Q: What does OFR2 give for Hf2Mn3Fe (space group R-3m) (+1% strain applied along the [0001] axis)?
A: The magnetic moment is 0.6 Bohr magnetons per atom.

Q: What does PBEsol give for K2MgCdSb2 (space group P-4m2)?
A: The calculated E_gap is 0.5 eV.

Task: estimate the HSE06 result for Nb2Co3Cu (space group R-3m).
Answer: calculated E_gap 0.0 eV

Q: What does GFN1-xTB (tight binding) give for Al3Ga2PAs4 (space group Imm2) (under 1 GPa pressure)?
A: The average volume per atom is 22 Å3/atom.

Q: What does PBEsol give for Li2GaBO4 (space group I-4)?
A: The elastic modulus C33 is 161.5 GPa, the elastic modulus C44 is 107.7 GPa, the isotropic Poisson ratio (VRH) is 0.266, the polycrystalline longitudinal elastic wave velocity v_l is 7.509 km s⁻¹, the shear sound speed (polycrystalline) is 4.239 km s⁻¹ and the Debye temperature from elastic constants is 677.0 K.

Task: estimate the MACE-MPA-0 (machine-learned potential) result for VSe4 (space group P4/mcc).
Answer: elastic modulus C44 18.09 GPa, isotropic Poisson ratio (VRH) 0.232, polycrystalline longitudinal elastic wave velocity v_l 3.297 km s⁻¹, shear sound speed (polycrystalline) 1.947 km s⁻¹ and Debye temperature from elastic constants 229.9 K

Task: estimate the TASK result for Mg6ZnO7 (space group I4/mmm).
Answer: conduction-band effective mass 0.55 m_e

Task: estimate the PET-OMAD-S (machine-learned potential) result for Zr2CoNi (space group P2_1/m) (under 4 GPa pressure).
Answer: average volume per atom 15 Å3/atom

Q: What does rev-vdW-DF2 give for NiCuSb2 (space group P-3m1)?
A: The average volume per atom is 19 Å3/atom.
In experiments on NiCuSb2 (P-3m1), the volume is 18.26 Å³/atom (diffraction).

Q: What does SOGGA give for wolframite InTaO4 (space group P2/c)?
A: The average volume per atom is 12 Å3/atom.
Experimentally, it has a volume of 11.98 Å³/atom (diffraction).

Task: estimate the r2SCAN+SOC result for MoO3 (space group P6_3) ((10-10) in-plane biaxial strain of -2.4%).
Answer: E(ε) − E(0) 8.652 meV per atom and mean biaxial stress (tension positive) -4.876 GPa

Q: What does PBEsol give for Sc3IrGa5 (space group P-62m)?
A: The elastic modulus C33 is 193.1 GPa, the elastic modulus C44 is 86.57 GPa, the isotropic Poisson ratio (VRH) is 0.242, the polycrystalline longitudinal elastic wave velocity v_l is 5.275 km s⁻¹, the shear sound speed (polycrystalline) is 3.076 km s⁻¹ and the Debye temperature from elastic constants is 394.8 K.

Q: What does r2SCAN give for CaYAu2Ga4 (space group Amm2)?
A: The average volume per atom is 19 Å3/atom.

Task: estimate the rev-vdW-DF2 result for AlInGaBSb2As2 (space group Pm) (remark: doubtful: it includes the strain energy of another functional's geometry).
Answer: mixing energy relative to AlInGaBAs4 and AlInGaBSb4 in the Pm structure 22.45 meV per atom

Q: What does r2SCAN+rVV10+SOC give for Ta2NbRu6Pt3 (space group C2/m) (at 8 GPa)?
A: The average volume per atom is 14 Å3/atom.

Q: What does rVV10 give for hexagonal GeSb4Te7 (space group P-3m1) (+0.75% uniaxial strain along [11-20]) (remark: doubtful: the gap is so narrow that the bands may be crossed or inverted)?
A: The calculated smallest direct gap is 0.124 eV.